formula, space group, case, theory, result, experimental value
rhombohedral GaLaO3, R-3c, -, DFT (PBEsol), crystal density 7.282 g cm⁻³; mean NN distance 2.060 Å; lattice parameter a 5.526 Å; unit-cell parameter c 13.28 Å; mean Ga-site bond distance (CN = 6) 1.975 Å, "a = 5.579, c = 13.54 Å (high-temperature, LaAlO3 type, high-temperature phase, hexagonal axes); GaLaO3 (perovskite, Pnma): density = 7.208 g/cm³ (from unit-cell volume)"
hexagonal LaAlO3 (lanthanum aluminum oxide), P-6m2, -, DFT (PBEsol), crystal density 4.329 g cm⁻³; mean NN distance 2.088 Å; lattice parameter a 5.774 Å; unit-cell parameter c 2.841 Å; mean Al-site bond distance (CN = 6) 2.017 Å, "LaAlO3 (pseudocubic perovskite, R-3c): density = 6.51 g/cm³ (single crystal, 298 K)"
c-BP, -, -2.4% biaxial strain in the (001) plane, DFT (PBEsol), crystal density 3.114 g cm⁻³; mean NN distance 1.935 Å; shortest B–X distance (X in the first shell) 1.935 Å; longest B–neighbour distance in the first coordination sphere 1.935 Å; strain component in the direction normal to (001) 1.132 %, "unstrained BP (cubic, F-43m): density = 2.97 g/cm³ (theoretical density)"
zincblende CdTe, F-43m, -1.5% uniaxial strain along [001], DFT (PBEsol), crystal density 5.818 g cm⁻³; mean NN distance 2.813 Å; shortest Cd–X distance (X in the first shell) 2.813 Å; longest Cd–neighbour distance in the first coordination sphere 2.813 Å; mean strain normal to the load axis 0.612 %, "unstrained CdTe (cubic, F-43m): density = 5.86 g/cm³"
tetragonal intermetallic W2Al3, I4/mmm, -, DFT (PBEsol), crystal density 9.794 g cm⁻³; mean NN distance 2.645 Å; lattice parameter a 3.323 Å; unit-cell parameter c 13.78 Å; mean W-site bond distance (CN = 14) 2.889 Å, -
hexagonal Li3P, P63/mmc, -1% biaxial strain in the (11-20) plane, DFT (PBEsol), crystal density 1.529 g cm⁻³; strain component in the direction normal to (11-20) 0.243 %, "unstrained Li3P (Na3As type, P63/mmc): density = 1.43 g/cm³ (298 K)"
Mg7Zn, P-6m2, -, r2SCAN meta-GGA, crystal density 2.322 g cm⁻³; mean NN distance 3.065 Å; lattice parameter a 6.241 Å; unit-cell parameter c 4.992 Å; average distance between Zn and its 12 nearest neighbours 3.088 Å; average distance between Mg and its 12 nearest neighbours 3.101 Å, -
rutile HfO2, P42/mnm, -, DFT (PBEsol), crystal density 9.339 g cm⁻³; mean NN distance 2.084 Å; lattice parameter a 4.826 Å; unit-cell parameter c 3.214 Å; mean Hf-site bond distance (CN = 6) 2.085 Å, "HfO2 (tetragonal, P42/nmc): density = 10 g/cm³"
trigonal C2NTaZr2, P-3m1, -, DFT (PBEsol), crystal density 9.431 g cm⁻³; mean NN distance 2.265 Å; lattice parameter a 3.221 Å; unit-cell parameter c 7.867 Å; mean Zr-site bond distance (CN = 6) 2.293 Å, -
cubic K, Im-3m, -, DFT (PBEsol), crystal density 0.918 g cm⁻³, density = 0.862 g/cm³ (at STP)
tetragonal intermetallic NbRh, P4/mmm, -, DFT (PBEsol), crystal density 10.60 g cm⁻³; mean NN distance 2.769 Å; lattice parameter a 2.831 Å; unit-cell parameter c 3.825 Å; mean Rh-site bond distance (CN = 12) 2.790 Å, "a = 2.842, c = 3.809 Å (diffraction)"
tetragonal VZrTiN3 (vanadium zirconium titanium nitride), I4mm, -, DFT (PBEsol), crystal density 6.388 g cm⁻³; mean NN distance 2.054 Å; lattice parameter a 3.052 Å; unit-cell parameter c 12.95 Å; mean V-site bond distance (CN = 6) 2.155 Å, -